Computed values

| Crystal | Symmetry | Case | Functional | Remark | Volume per atom [Å^3/atom] | expt. |
|---|---|---|---|---|---|---|
| C2N4O4Se3 | C2/c | - | r2SCAN+D4 | - | 16.0 | - |
| NaZn4As3 | P4/mmm | - | PBEsol | - | 20.2 | NaZn4As3 (R-3m): volume = 20.61 Å³/atom (200 K, diffraction) |
| CdHg2Zn2S5 | R3m | at 4 GPa | r2SCAN | - | 21.9 | - |
| TaNbW4Mo2 | P-4m2 | - | r2SCAN | - | 16.3 | - |
| SnSSe | I2_12_12_1 | - | PET-OMAD-S (machine-learned potential) | - | 28.8 | - |
| Ba2UAg2S5 | C2/m | - | r2SCAN | - | 25.7 | - |
| Ag2InBS4 | I-4 | - | HSE06 | - | 20.2 | - |
| Ca2Sc3O6 | C2/m | - | r2SCAN | - | 12.8 | - |
| TiSiSe | P4/nmm | - | PET-OMAD-S (machine-learned potential) | - | 15.7 | - |
| Hf4FeIr3 | I4/mmm | - | HSE06 | doubtful | 17.2 | - |
| Cd3SbBr3 | Pm-3m | - | r2SCAN | - | 28.5 | - |
| In3Al2Sb3As2 | Cm | - | MACE-MPA-0 (machine-learned potential) | - | 30.5 | - |
| TiPd2Cu4 | C2/m | - | r2SCAN | - | 13.1 | - |
| Hf4NbS8Te2 | P3m1 | - | rVV10 | - | 23.7 | - |
| Ba4Fe | Pm-3m | - | r2SCAN | - | 55.7 | - |
| Mg2Zn4Se5Te | Cm | +1% biaxial strain in the (100) plane | PBEsol | - | 24.9 | - |